When MgMn6P4 (P-6m2) is calculated with r²SCAN, the largest atomic moment is 2.78 μB, the magnetisation is 0.00 T, the size of the spin polarisation at Fermi level is 0.00 % and the lead of parallel spins over the best other order is -29 meV per magnetic atom.

We ran HSE06+D3 on BaAg2GeS4 (I-42m) and found that its energy of formation is -0.94 eV/atom.

When a CaCu5-type LaNi5(10-10) slab is calculated with r²SCAN, the surface energy is 1.84 J/m2.

We ran diffusion Monte Carlo on cohesion (with LDA's fixed nodes) on CsH2PO2 (Pnma) and found that its cohesive energy by diffusion Monte Carlo is 3.83 eV per atom.

When a Cu3AsSe4(010) slab (Pmn21) is calculated with r²SCAN, the surface energy is 0.24 J/m2.

When chalcopyrite AgGaSe2 is calculated with DD-r²SCANH with spin-orbit coupling, the calculated band gap is 1.53 eV. Experiment gives AgGaSe2 (I-42d) a band gap of 1.83 eV (direct).

We ran r²SCAN on SrCo2Ge2 (I4/mmm) and found that its largest atomic moment is 1.34 μB, its magnetisation is 0.00 T, its size of the spin polarisation at Fermi level is 0.00 % and its lead of parallel spins over the best other order is -31 meV per magnetic atom.

We ran HSE06 on pyrochlore Y2Mn2O7 and found that its calculated band gap is 2.78 eV.

We ran r²SCANh on MgHfN2 (I41/amd) and found that its volume is 11.1 Å³/atom.

We ran r²SCAN on MnNi7 (Fm-3m) and found that its largest atomic moment is 3.51 μB, its magnetisation is 1.15 T, its size of the spin polarisation at Fermi level is 67 % and its lead of parallel spins over the best other order is 87 meV per magnetic atom.

When Hf6Co8Be15 (Fm-3m) is calculated with r²SCAN, the largest atomic moment is 0.62 μB, the magnetisation is 0.15 T, the size of the spin polarisation at Fermi level is 23 % and the lead of parallel spins over the best other order is 4 meV per magnetic atom.

When BiCoO3 (Pnma) is calculated with r²SCANh, the band gap by r2SCANh is 1.60 eV and the excess of the least direct gap over the band gap by r2SCANh is 0.03 eV. Experimentally, BiCoO3 (tetragonal perovskite, P4mm) has a band gap of 1.7 eV (powder, soft X-ray emission and absorption).

We ran r²SCAN on a Sc3GaO6(21-34) slab (R-3) and found that its surface energy is 1.44 J/m2.

When B2 TiZn (Pm-3m) is calculated with r²SCAN, the density is 6.18 g/cm³, the energy above competing phases is 33 meV/atom, the cohesive energy is 3.31 eV/atom and the states at Fermi level is 0.23 per eV per atom.

We ran HSE06 on LiCr2(PO4)3 (Cc) and found that its energy of formation is -2.18 eV/atom.

When Mn2B3 (Cmcm) is calculated with r²SCAN (remark: the magnetic order is undecided), the net moment is 0.00 μB/atom.

We ran r²SCAN+rVV10 on CoSbS (P213) and found that its shear modulus is 96 GPa and its Young's modulus is 229 GPa.

When In5SnSb3Te (P1) is calculated with r²SCAN+rVV10, the shear modulus is 20 GPa and the Young's modulus is 52 GPa.

When a Mn2CoAl2B2(131) slab (Cmmm) is calculated with r²SCAN, the surface energy is 2.32 J/m2.

We ran r²SCAN+rVV10 on AgMg2AlTe4 (I-42m) and found that its energy of formation is -0.71 eV/atom.

We ran r²SCAN+rVV10 on Zr2Se3S3 (Pm) and found that its net moment is 0.00 μB/atom.

We ran r²SCAN on GaHf3N2 (R3m) and found that its net moment is 0.00 μB/atom.

When an α-Na3AlH6(10-2) slab is calculated with r²SCAN, the surface energy is 0.48 J/m2.

When Rb3DyO3 (C2/m) is calculated with HSE06, on r²SCAN+rVV10's cells (remark: 4f levels left out), the HSE06 gap's slope with pressure is 57.4 meV per GPa and the HSE06 gap's slope with the logarithm of the volume is -1.72 eV.

We ran r²SCAN+U on Ti2SnO6 (P-31m) and found that its density is 5.31 g/cm³ and its energy above competing phases is 46 meV/atom.

We ran HSE06 on K3AsSe3 (P213) and found that its calculated band gap is 3.00 eV.

When V6FeNi (Pm-3) is calculated with r²SCAN, the volume is 12.4 Å³/atom.

We ran r²SCAN on Y3CoAl3 (C2/m) and found that its shear modulus is 38 GPa and its Young's modulus is 96 GPa.

When Na2MgMnO4 (P2/m) is calculated with r²SCAN+U, the bulk modulus is 123 GPa.

When SrLaAu3 (Cmcm) is calculated with r²SCAN, the density is 10.10 g/cm³, the energy above competing phases is 13 meV/atom, the cohesive energy is 4.05 eV/atom and the states at Fermi level is 0.49 per eV per atom.

When Ta3V2B6 (Cmmm) is calculated with r²SCAN, the net moment is 0.00 μB/atom.

When a Ca5Si3(103) slab (I4/mcm) is calculated with r²SCAN, the surface energy is 0.92 J/m2.